{"compound": "RbCoBiCl6 (11-20) surface", "space_group": "No. 149", "system": "film 10.0 angstroms in thickness", "method": "HISS", "calculated band gap E_g [eV]": 4.54}
{"compound": "Nb6AgHg3", "space_group": "No. 38", "method": "DFT (LDA)", "calculated band gap E_g [eV]": 0.00}
{"compound": "AgAlSiTe2Se2", "space_group": "No. 5", "method": "TASK", "calculated band gap E_g [eV]": 2.65}
{"compound": "Sr2CaAsPO8", "space_group": "R3m", "method": "r²SCAN0", "calculated band gap E_g [eV]": 7.66}
{"compound": "Mg2Cd3S2Se3", "space_group": "Cm", "system": "(010) surface, 8.4 Å film", "method": "HISS", "calculated band gap E_g [eV]": 3.38}
{"compound": "HfNb3Rh12", "space_group": "Im-3m", "method": "DFT-PBEsol", "calculated band gap E_g [eV]": 0.00}
{"compound": "LiNbFeSn (110) surface", "space_group": "No. 216", "system": "film 6.5 angstroms in thickness", "method": "DFT-r2SCAN", "calculated band gap E_g [eV]": 0.00}
{"compound": "InAl4P2As3", "space_group": "Cm", "system": "(010) surface, 8.0 Å film", "method": "DFT-HSE06", "calculated band gap E_g [eV]": 1.95}
{"compound": "RhPdAs", "system": "(100) film, about 8 Å thick (on the ordered crystal's own axes), with Co for the outermost Rh", "method": "PBEsol+DMFT", "calculated band gap E_g [eV]": 0.00}
{"compound": "hexagonal ZnIn2S4", "space_group": "No. 186", "system": "2D sheet, number of layers: 1", "experimental value": "ZnIn2S4 (hexagonal layered, P63mc): band gap = 2.88 eV (few layers, 20 layers, optical absorption)", "method": "rev-vdW-DF2", "calculated band gap E_g [eV]": 0.00}
{"compound": "TiNbAlN (11-20) surface", "space_group": "No. 187", "system": "film 7.5 angstroms in thickness", "method": "DFT-HSE06", "calculated band gap E_g [eV]": 0.00}
{"compound": "LaCuIn (10-10) surface", "space_group": "No. 189", "system": "film 12.9 angstroms in thickness", "method": "DFT-HSE06", "calculated band gap E_g [eV]": 0.00}
{"compound": "InGaS3", "space_group": "Cc", "experimental value": "InGaS3 (P61): band gap = 2.73 eV (imaging spectroscopic ellipsometry)", "method": "HSE03", "calculated band gap E_g [eV]": 2.22}
{"compound": "PtB", "system": "(100)-cut slab, approximately 8 Å thick, with Ni on the outermost Pt sites", "method": "HSE12", "calculated band gap E_g [eV]": 0.00}
{"compound": "KNa2VO4", "space_group": "I-42m", "method": "vdW-DF-cx", "calculated band gap E_g [eV]": 4.07}
{"compound": "Sc2NiAl (110) surface", "space_group": "No. 123", "system": "film 4.5 angstroms in thickness", "method": "DFT-r2SCAN", "calculated band gap E_g [eV]": 0.00}
{"compound": "Mg2Pt4Pd2B (101) surface", "space_group": "No. 139", "system": "film 18.6 angstroms in thickness", "method": "DFT-HSE06", "calculated band gap E_g [eV]": 0.00}
{"compound": "Ag4Cu3 (100) surface", "space_group": "No. 12", "system": "film 9.4 angstroms in thickness", "method": "DFT-HSE06", "calculated band gap E_g [eV]": 0.00}
{"compound": "ordered Sn0.4Ge0.6Te", "space_group": "No. 8", "method": "HISS", "calculated band gap E_g [eV]": 0.56}
{"compound": "AgCoF4 (010) surface", "space_group": "No. 65", "system": "film 14.5 angstroms in thickness", "method": "PBEsol+DMFT", "remark": "not the ground state", "calculated band gap E_g [eV]": 0.00}
{"compound": "YInGaN3", "system": "(100) film, about 11 Å thick (on the ordered crystal's own axes), with P for the outermost N", "method": "HISS", "calculated band gap E_g [eV]": 0.75}
{"compound": "HfNb6Mo2", "system": "(001) film, about 9 Å thick (on the ordered crystal's own axes)", "method": "DFT (LDA)", "calculated band gap E_g [eV]": 0.00}
{"compound": "Ta2Ti3C5", "space_group": "Immm", "system": "(010) surface, 8.7 Å film", "method": "MS0", "calculated band gap E_g [eV]": 0.00}
{"compound": "Nb4VGe3 (100) surface", "space_group": "No. 140", "system": "film 10.0 angstroms in thickness", "method": "HSE12s", "calculated band gap E_g [eV]": 0.00}